Calculated properties

Task: estimate the r2SCAN result for NbW3Te8 [Pmm2, #25] (remark: doubtful: it includes the strain energy of another functional's geometry).
Answer: ΔHf -0.18 eV/atom

Task: estimate the LDA result for a sheet of Pt2STe.
Answer: a 3.723 angstrom, mean nearest-neighbor separation 2.442 angstrom and distance between the outermost atomic planes 3.864 angstrom

Q: What does PBE give for W2MoO9 [P-3m1] (+2% biaxial strain in the (0001) plane) (remark: doubtful: the gap is so narrow that the bands may be inverted)?
A: The mh* (harmonic average over directions) is 1.760 m₀.

Task: estimate the HSE06 result for LaTaO4 [P-4m2, #115].
Answer: computed direct gap Eg,dir 4.092 eV

Q: What does PET-OMat-S (machine-learned potential) give for MnNi2CoB2 [Cm, #8] (remark: without LO-TO splitting)?
A: The highest phonon wavenumber at q = 0 (without LO–TO splitting) is 519 1/cm.

Task: estimate the PBEsol result for ordered W0.75Mo0.25O3 [P4/mmm, #123] (-1% biaxial strain in the (001) plane).
Answer: strain energy 6.686 meV atom⁻¹ and direction-averaged in-plane stress σip (positive for tension) -7.193 GPa

Task: estimate the PBE result for ZnTiBi2 [P3m1, #156] (-1.2% biaxial strain in the (0001) plane).
Answer: a 4.324 angstrom, lattice parameter c 7.542 angstrom, crystallographic density Dx 7.222 g cm⁻³, mean nearest-neighbor separation 2.797 angstrom, min. Zn–1NN distance 2.805 angstrom and maximum first-shell bond length around zinc 2.915 angstrom

Q: What does PBEsol give for Fe3CoMn2 [P3m1]?
A: The ΔHf is -0.01 eV/atom.

Task: estimate the PBEsol result for ordered Hf0.25Zr0.75O2 [P-4m2, #115] (-2.4% uniaxial strain along [001], other dimensions held).
Answer: computed direct gap Eg,dir 3.931 eV

Task: estimate the LDA result for ordered Mg0.5Cd0.5Sc2Al [R-3m, #166] (-2% biaxial strain in the (10-10) plane).
Answer: a 4.814 angstrom, lattice parameter c 23.04 angstrom, crystallographic density Dx 4.062 g cm⁻³, mean nearest-neighbor separation 2.868 angstrom, min. Cd–1NN distance 2.859 angstrom and maximum first-shell bond length around cadmium 2.928 angstrom

Task: estimate the PBE result for YInN2 [P4/nmm, #129] (+1.6% uniaxial strain along [110], other dimensions held).
Answer: strain energy 2.511 meV atom⁻¹ and uniaxial stress σ (positive in tension) 3.694 GPa

Task: estimate the PBE0 result for HfS3 [P21/m] (+4.5% biaxial strain in the (001) plane).
Answer: computed direct gap Eg,dir 2.964 eV
Measurements on HfS3 (monoclinic ZrSe3-type, P21/m) find a smallest direct gap of 2.3 eV (nanostructure, UV-vis-NIR absorption).